Calculated properties

| Compound | Symmetry | Method | Result | expt. |
|---|---|---|---|---|
| WP2Se7 | R-3m | r2SCAN+rVV10 | energy of formation 0.07 eV per atom | - |
| Bi5Fe3O12 | #1 | r2SCAN+rVV10 | density 7.78 g/cm³; cohesive energy 4.49 eV/atom | - |
| Zn3TeO6 | R3 | r2SCANh | volume 10.6 Å³ per atom | Zn3TeO6 (C2/c): volume 11.32 Å³/atom (293 K, diffraction) |
| Y2Mg2O5 | #166 | DFT-r2SCAN | volume 12.7 Å³ per atom | - |